Calculated properties

orthorhombic V2TiC2 [Immm, orthorhombic] by r2SCAN-L -> formation energy -0.7 eV per atom
cubic Ga4Mn [Im-3m, cubic], (110) plane strained biaxially by -1% by PBEsol (remark: not the ground state) -> density 6.718 g/cm³, mean distance to the nearest neighbour 2.373 Å, shortest distance from Mn to its first shell of neighbours 2.363 Å, longest distance from Mn to its first shell of neighbours 2.388 Å, strain normal to the (110) plane 0.565 %
orthorhombic MoTi2Ge6 [C222, orthorhombic], (001) plane strained biaxially by -1% by HSE06 -> density of states within about 0.2 eV of the Fermi level 0.247 states/eV per atom, energy relative to the unstrained cell 3.278 meV/atom, mean in-plane stress, positive in tension -3.568 GPa
monoclinic Pd2Pt3Fe2 [C2/m, monoclinic], parallel spin alignment by HSE06 -> magnetic moment 1.2 μB per atom
NiAs-type ZrTe by LDA -> volume 23 Å³ per atom; vs expt.: volume = 22.75 Å³/atom (diffraction)
trigonal Au4Ca3Sr [P3m1, trigonal] by PET-OMAD-S (machine-learned potential) -> shear modulus (Hill average) 9.33 GPa, Young's modulus (Hill average) 25.50 GPa, elastic constant C11 76.02 GPa, elastic constant C12 59.52 GPa, elastic constant C13 18.74 GPa, elastic constant C33 23.11 GPa
tetragonal Ti2ZrN3 [I4/mmm, tetragonal] by PET-OMAD-S (machine-learned potential) -> volume 10 Å³ per atom
HfW2O8 [P-3m1], -2% biaxial strain in the (0001) plane by rev-vdW-DF2 -> calculated band gap 3.6 eV
tetragonal CuPd8 [I4/mmm, tetragonal] by WC -> density of states within about 0.2 eV of the Fermi level 1.598 states/eV per atom
V3MoAl2C2 [P3m1] by SCAN+rVV10 (remark: doubtful: it includes the strain energy of another functional's geometry) -> formation energy -0.5 eV per atom
tetragonal CoRbF3 [P4/mmm, tetragonal], cell parameters taken from KCoF3 by optB86b-vdW -> density of states within about 0.4 eV of the Fermi level 0.704 states/eV per atom, largest spin moment on one atom 2.637 μB; vs expt.: unstrained CoRbF3 (phase not stated): ordered moment = 3 μB (for Co, 4.2 K)
monoclinic Ni2Pd2CoMn [P2/m, monoclinic] by HISS (remark: doubtful: the cell isn't fully relaxed) -> magnetic moment 1.4 μB per atom